Compound	Symmetry	Case	Method	Result	experimental value
HfTiNb2Si4	No. 6	ε_biax = -0.75% in the (100) plane	r²SCAN	density of states N(E) averaged over approximately EF ± 0.2 eV 0.446 states/eV per atom; ΔE vs. the undeformed cell 2.069 meV per atom; average in-plane stress (tensile positive) -2.677 GPa	-
Au2In3Sb	No. 160	-	GGA-PBEsol	ΔHf -0.18 eV atom⁻¹	-
rutile-type CaBr2	-	-	GW (G₀W₀@PBE)	calculated minimum direct band gap 6.788 eV	-
cubic LaAlO3	-	ε_biax = +1% in the (111) plane	RPBE+D3	V/N 11.2 Å3/atom	unstrained LaAlO3 (Pm-3m): volume 11.08 Å³/atom (diffraction)